formula & space group & system & method & remark & result & experimental value \\
\hline
LiCdF$_3$ & Pm$\bar{3}$m, #221 & - & r²SCAN & - & mean electron effective mass 0.34 m_e & - \\
Al2SeS & Pmn21 & - & GW (G₀W₀@PBE) & - & theoretical band gap 2.66 eV & - \\
LuAl3 & Pm-3m & on the lattice of ScAl3 & GGA-PBE & - & density of states within about 0.2 eV of the Fermi level 0.309 states/eV per atom; mean Fermi velocity 7.750 10⁵ m/s; Drude plasma energy (mean over directions) 6.155 eV; resistivity times mean free path, ρλ (mean over directions) 12.73 10⁻¹⁶ Ω m² & - \\
Ir$_2$CoAl$_3$ & C2/m, #12 & +1.2% [010] uniaxial strain & GGA-PBE & doubtful & density of states within about 0.4 eV of the Fermi level 0.338 states/eV per atom; spin polarisation near the Fermi level 8.47 % & - \\
TiSi$_2$O$_6$ & C2, #5 & - & GLLB-SC & doubtful & mean electron effective mass 8.21 m_e & - \\
LiCo11O17 & R3m & - & PBE+U & - & net magnetic moment 0.20 μB/atom & - \\
Ga$_2$AlN$_3$ & P3m1, #156 & biaxial ε$_∥$ = -0.75%, (0001) plane & GGA-PBEsol & - & hole mass (harmonic mean over directions) 0.604 m_e; energy relative to the unstrained cell 1.799 meV/atom; mean in-plane stress, positive in tension -3.381 GPa & - \\
Mo$_2$Co & Fm$\bar{3}$m, #225 & at 16 GPa & rev-vdW-DF2 & - & theoretical band gap 0.00 eV & - \\
La$_2$O$_3$ & P$\bar{3}$m1, #164 & biaxial ε$_∥$ = +1.2%, (10$\bar{1}$0) plane & r2SCAN+D4 & without LO-TO splitting & highest zone-center phonon frequency 441 cm-1 & unstrained La2O3 (P-3m1): highest zone-centre phonon 408 cm⁻¹ (single crystal, Raman spectroscopy) \\
PbCdF$_4$ & R$\bar{3}$m, #166 & - & GGA-PBE & - & volume 15.8 Å³/atom & - \\
La2O2S & P-3m1 & on the lattice of Ho2O2S & B3LYP & - & theoretical smallest direct gap 5.040 eV & - \\
NiGe & Pm$\bar{3}$m, #221 & - & GGA-PBE & - & density of states within about 0.2 eV of the Fermi level 0.533 states/eV per atom; mean Fermi velocity 6.291 10⁵ m/s & - \\